CsCl-type FeSi, -0.5% [001] uniaxial strain by PBEsol => atomic volume 10.2 Å³/atom
S7 Sn1 Y4 (space group P-3m1) by vdW-DF-cx => atomic volume 24.8 Å³/atom
Al3 Co1 Hf3 Pt2 (space group P-62m) by optB88-vdW => atomic volume 16.8 Å³/atom
Rh1 Sr2 Zn1 (space group P21/m) by PBEsol => atomic volume 27.1 Å³/atom
YAu4Ag2 (space group I4/mmm) by PBEsol => atomic volume 18.9 Å³/atom
Ag1 Te2 Zn1 (space group Cm) by PET-OMAD-S (machine-learned potential) => atomic volume 28.9 Å³/atom
In1 Sb1 (space group P63/mmc), pressurized to 1 GPa by PBEsol => atomic volume 27.3 Å³/atom [expt.: In1 Sb1 (F-43m) at ambient pressure: volume 34.12 Å³/atom (diffraction)]
Np1 O1 Se1 (space group P4/nmm), +2.4% [100] uniaxial strain by MACE-MPA-0 (machine-learned potential) => atomic volume 17.6 Å³/atom [expt.: unstrained Np1 O1 Se1 (P4/nmm): volume 17.31 Å³/atom (100 K, diffraction)]